tetragonal LaCd2Zn2 (I4/mmm, tetragonal) / DFT (r2SCAN) / calculated density 7.38 g/cc / energy above the convex hull of competing phases 5 meV/atom / density of states at the Fermi level 0.78 per eV per atom
filled skutterudite LaFe4P12 / r2SCAN, Reuss's bound at 300 K / BR (300 K, r2SCAN) 156.5 GPa [experiment: bulk modulus = 150 GPa (powder, high-pressure synchrotron XRD)]
hexagonal WBeB (P-6m2, hexagonal) / a learned potential, on a structure that the potential relaxed and DFT didn't / mean atomic volume of the structure optimised with a machine-learned potential and not with DFT 9.20 Å³/atom / ΔEf with both energy and relaxation from an ML potential instead of DFT -0.262 eV/atom / machine-learned force field energy above the hull of competing phases (MLFF-optimised geometry, not optimised by DFT) 34 meV/atom
rhombohedral Rh2Te3 (R-3c, rhombohedral) / PBEsol, quasi-harmonic to first order / average linear thermal expansion coefficient from 300 to 1000 K calculated with PBEsol 7.3 ×10⁻⁶ K⁻¹ / mode-averaged Grüneisen parameter at 300 K calculated with the PBEsol functional 1.27 / αa at 300 K (PBEsol) 13.6 ×10⁻⁶ K⁻¹ / CTE along b at 300 K (PBEsol) 13.6 ×10⁻⁶ K⁻¹ / αc (300 K, PBEsol) -6.2 ×10⁻⁶ K⁻¹
orthorhombic TbBS3 (Pna2_1, orthorhombic) / DFT (r2SCAN) / maximum thickness-mode coupling k_t² for longitudinal bulk acoustic waves 0.8 % / maximum longitudinal piezoelectric coefficient d33 2.9 pC/N / maximum longitudinal piezoelectric constant e33 0.32 C m⁻² / highest e31,f of a substrate-clamped film 0.25 C m⁻² / maximum longitudinal piezoelectric voltage coefficient 26.3 mV m/N / maximum energy harvesting figure of merit e31,f²/ε 0.6 GPa
MgAlCrO4 spinel (Imma, orthorhombic) / r2SCAN+U (remark: or more) / hole effective mass in the heaviest direction 50 m_e
KNbO3 (R-3) / DD-RSH-CAM with spin-orbit coupling / calculated DD-RSH-CAM direct–fundamental gap difference Eg,dir − Eg 0.11 eV
D019 Fe3Sn (P63/mmc) / DFT (r2SCAN) / degree of spin polarization of the current 74 % / minimum plasma frequency over all directions 5.00 eV / maximum directional plasma frequency ωp,max 5.62 eV / electron mean free path–resistivity product λρ_0 11.8 10⁻¹⁶ Ω m² / resistivity times electron mean free path along the axis where the product is smallest 9.8 10⁻¹⁶ Ω m² / ρλ along the worst axis 13.0 10⁻¹⁶ Ω m²
InSnCl3 (Pnma) / r2SCAN+rVV10 / calculated density 4.04 g/cc / energy above the convex hull of competing phases 50 meV/atom / crystal binding energy relative to isolated atoms 3.13 eV/atom
cubic PaUCo2 (P2_13, cubic) / DFT (r2SCAN) (remark: the magnetic order is undecided) / maximum atomic magnetic moment μ_max 0.29 Bohr magnetons / magnetisation μ0M 0.04 T / magnitude of the spin polarization at the Fermi level 9 % / energy advantage of parallel spin alignment over the best alternative arrangement 1 meV per magnetic atom
fluorite-type RhH2 / r2SCAN+rVV10 / formation energy -0.01 eV/atom
orthorhombic TaPtSi (Pnma, orthorhombic) / PBEsol, at 300 K with vibrations / atomic volume at 300 K with phonon contributions (PBEsol) 15.04 Å³/atom
MoTc2Ge (P42/mmc) / DFT (r2SCAN) / calculated density 10.45 g/cc / crystal binding energy relative to isolated atoms 5.52 eV/atom / density of states at the Fermi level 0.897 per eV per atom
α-AgGaO2 (R-3m) / r2SCAN+rVV10 / magnetic moment per atom 0.00 Bohr magnetons per atom
orthorhombic CsTaTe3 (C222_1, orthorhombic) / r2SCAN+rVV10 / −Re(ε)/Im(ε) at a wavelength of 633 nm 0.00 / reflectance R at λ = 633 nm 39 % / visible light transmittance of a film 10 nm thick 48 % / polarization contrast in reflectance at 633 nm 21 points
Li2BeCl4 (Pmn21) / DFT (r2SCAN) / high-frequency dielectric constant 2.45 / frequency of the lowest-lying optic mode at the zone centre 56 cm^-1 / highest zone-centre phonon wavenumber with the longitudinal-optical (LO) correction 597 cm^-1
half-Heusler MgNiBi (F-43m) / r2SCAN+rVV10 / magnetic moment per atom 0.00 Bohr magnetons per atom
monoclinic Li2Ti6O13 (C2/m, monoclinic) / hybrid DFT (HSE06) / calculated smallest direct gap 4.65 eV [experiment: band gap = 3.52 eV (powder)]
BaSnS2 (Cc) / r2SCAN+rVV10 / calculated smallest direct gap 1.92 eV [experiment: BaSnS2 (monoclinic, P21/c): band gap = 2.4 eV]
cubic AlAsCl8 (F-43m, cubic) / r2SCAN+D4 / calculated density 2.20 g/cc / energy above the convex hull of competing phases 24 meV/atom
triclinic KNaLuF5 (P-1, triclinic) / r2SCAN+rVV10 / formation energy -3.71 eV/atom
orthorhombic YAuGa (Pnma, orthorhombic), wavelength: 633, thickness: 10 / DFT-PBE / chroma 5 / solar absorptivity of a planar surface 44 % / visible light transmittance of a 10 nm thick film 33 % / hyperbolic bandwidth 0.00 eV
orthorhombic MgWO4 (Pbcn, orthorhombic) / r2SCAN+rVV10 / magnetic moment per atom 0.00 Bohr magnetons per atom
orthorhombic BaTl4As2 (Cmmm, orthorhombic) / r2SCAN+rVV10 / formation energy -0.42 eV/atom